With r²SCAN, we obtain for SrFe2OS2 in Pmmn an atomic volume of 18.7 Å3/atom.
Calculations on SrZn(CO3)2 in R-3 with HSE yield an atomic volume of 11.7 Å3/atom.
Calculations on the vanadium iron silicide V2FeSi6 in C222 with GGA-PBE yield an atomic volume of 12.3 Å3/atom.
With r2SCAN+rVV10, we obtain for the niobium nickel telluride NbNi5Te2 in I4/mmm an atomic volume of 16.7 Å3/atom.
With r²SCAN, we obtain for the lithium silver tantalum oxide LiAgTa2O6 in I4/mmm an atomic volume of 11.4 Å3/atom.
Calculations on the actinium iron molybdenum oxide AcFeMoO6 in P4/nmm with r2SCAN+U yield an atomic volume of 13.5 Å3/atom.
Calculations on the silver scandium ruthenium telluride AgSc3Ru2Te3 in Imm2 with r²SCAN yield an atomic volume of 21.4 Å3/atom.
Calculations on Mg5Ti3Ni2 intermetallic in P4/mmm with GGA-PBE yield an atomic volume of 18.4 Å3/atom.
Calculations on olivine LiYGeO4 with HSE yield an atomic volume of 12.7 Å3/atom.
Calculations on LaLu2BiO6 in Pmn21 with r²SCAN yield an atomic volume of 14.6 Å3/atom.
With r2SCAN+U, we obtain for LiMnPO4 in Pna21 an atomic volume of 12.5 Å3/atom. In experiments on LiMnPO4 (Pnma), the volume is 10.81 Å³/atom (diffraction).
Calculations on MnRuOs intermetallic in Amm2 with GGA-PBE yield an atomic volume of 13.1 Å3/atom.
Calculations on the rubidium rhenium fluoride Rb2ReF6 in Fm-3m with r2SCAN+rVV10 yield an atomic volume of 17.1 Å3/atom.
With r2SCAN+U+rVV10, we obtain for tetragonal RbCrF3 perovskite an atomic volume of 15.0 Å3/atom.
Calculations on SiPH6I in Cm with r2SCAN+D4 yield an atomic volume of 16.8 Å3/atom.
Calculations on Zr4Co3Ni2Al3 intermetallic in Amm2 with r2SCAN+rVV10 yield an atomic volume of 14.7 Å3/atom.
With r2SCAN+U, we obtain for iron oxyfluoride in Cmcm an atomic volume of 12.3 Å3/atom.
Calculations on AgBiSe2 in P63mc with r2SCAN+rVV10 yield an atomic volume of 24.6 Å3/atom. Experimentally, AgBiSe2 (R-3m) has a volume of 24.77 Å³/atom (diffraction).
Calculations on the potassium silver sulfide KAgS in P63/mmc with optB86b-vdW yield an atomic volume of 24.5 Å3/atom.
Calculations on BaPb2TeO6 in R-3 with r2SCANh yield an atomic volume of 16.6 Å3/atom.
Calculations on NaH2BCO5 in P21 with r2SCAN+rVV10 yield an atomic volume of 9.2 Å3/atom.
Calculations on Nb2CS2 in P-3m1 with GGA-PBE yield an atomic volume of 17.8 Å3/atom. Measurements on Nb2CS2 (P-3m1) find a volume of 15.82 Å³/atom (diffraction).
With r²SCAN, we obtain for LiSi in I41/amd an atomic volume of 13.9 Å3/atom. As measured, LiSi (I41/a) has a volume of 15.70 Å³/atom (293 K, diffraction).
Calculations on erbium oxyselenide in P-3m1 with GGA-PBE yield an atomic volume of 17.0 Å3/atom. When Er2O2Se (P-3m1) is measured, the volume is 16.79 Å³/atom (diffraction).
With r²SCAN, we obtain for Mn4Rh2PdAu intermetallic in Immm an atomic volume of 14.6 Å3/atom.
With r²SCAN, we obtain for the vanadium antimonide V5Sb4 in I4/m an atomic volume of 20.5 Å3/atom.
With r²SCAN, we obtain for Pd6TlBi intermetallic in P4/mmm an atomic volume of 16.8 Å3/atom.
With r2SCAN+U, we obtain for the manganese vanadium oxide Mn2V4O13 in C2/m an atomic volume of 12.1 Å3/atom.
Calculations on the hafnium tungsten nitride Hf3WN3 in P4/nmm with r²SCAN yield an atomic volume of 12.3 Å3/atom.
With r2SCAN+D4, we obtain for cuprous fluoride in P3121 an atomic volume of 11.8 Å3/atom.
With r²SCAN, we obtain for the rubidium manganese iodide RbMnI3 in Cc an atomic volume of 47.7 Å3/atom.
Calculations on MgMn2CrN4 in Pmn21 with r²SCAN yield an atomic volume of 11.7 Å3/atom.